First-principles data

crystal  symmetry  system  experiment  method  average volume per atom [Å3/atom]
fluorite-type LuH2  Fm-3m, #225  -  volume 10.62 Å³/atom (diffraction)  r2SCAN  10
ordered Hf0.25Zr0.5Ti0.25N  P4/mmm, #123  -  -  PET-OMat-S (machine-learned potential)  11
KYS2  R-3m, #166  -  volume 25.54 Å³/atom (293 K, diffraction)  PBEsol  25
CaZn2P2  P-3m1  at 5 GPa  CaZn2P2 (P-3m1) at ambient pressure: volume 19.31 Å³/atom (diffraction)  PET-MAD-S 1.6+D3(BJ) (machine-learned potential)  18
Tl2NaRhF6  Fm-3m, #225  -  volume 15.49 Å³/atom (diffraction)  PET-OMat-S (machine-learned potential)  16
MgCdS2  P3m1  -  -  PBE+D3(BJ)  24
hexagonal WC  P-6m2, #187  under 7.5 GPa  WC (P-6m2) at ambient pressure: volume 10.32 Å³/atom (diffraction)  r2SCAN  10
ordered BaMg2Sb0.5As1.5  Cm, #8  -  -  PBEsol  28
bcc K  -  under biaxial strain of -0.8% in the (110) plane  unstrained K (Im-3m): volume 72.23 Å³/atom (78 K, diffraction)  MACE-MPA-0 (machine-learned potential)  74
NbWMoNi  F-43m, #216  -  -  LDA  15
HfTa2C3  P-3m1  -  -  r2SCAN  12
Al3Pb  Pm-3m, #221  -  -  PBE  22
B3As2Sb  I-4m2, #119  -  -  PBEsol  15
MgAl  Fd-3m  -  -  r2SCAN  19
CsCdBr3  P63/mmc  -  CsCdBr3 (P63mc): volume 34.87 Å³/atom (293 K, diffraction)  LDA  32
double perovskite Ba2MgWO6  Fm-3m  at 10 GPa  Ba2MgWO6 (Fm-3m) at ambient pressure: volume 13.35 Å³/atom (diffraction)  PBEsol  12
L11 PtCu  R-3m  -  -  AM05  13
rocksalt HfN  Fm-3m, #225  -  volume 11.53 Å³/atom (diffraction)  r2SCAN  12
CaCN2  R-3m, #166  under biaxial strain of +1.5% in the (0001) plane  unstrained CaCN2 (R-3m): volume 14.54 Å³/atom (diffraction)  WC  15
Ag3Pd  Pm-3m, #221  -  -  EAM (force field)  16
AlB2-type ScB2  -  under biaxial strain of +1.6% in the (10-10) plane  unstrained ScB2 (P6/mmm): volume 10.08 Å³/atom (diffraction)  r2SCAN  10
C  Fd-3m  at 5 GPa  C (Fd-3m) at ambient pressure: volume 5.67 Å³/atom (283 K, diffraction)  PET-OMAD-S (machine-learned potential)  6
AlB2-type NbB2  -  under 6 GPa  -  LAK  9
GaB2N2P  I-4m2, #119  -  -  MACE-MPA-0 (machine-learned potential)  10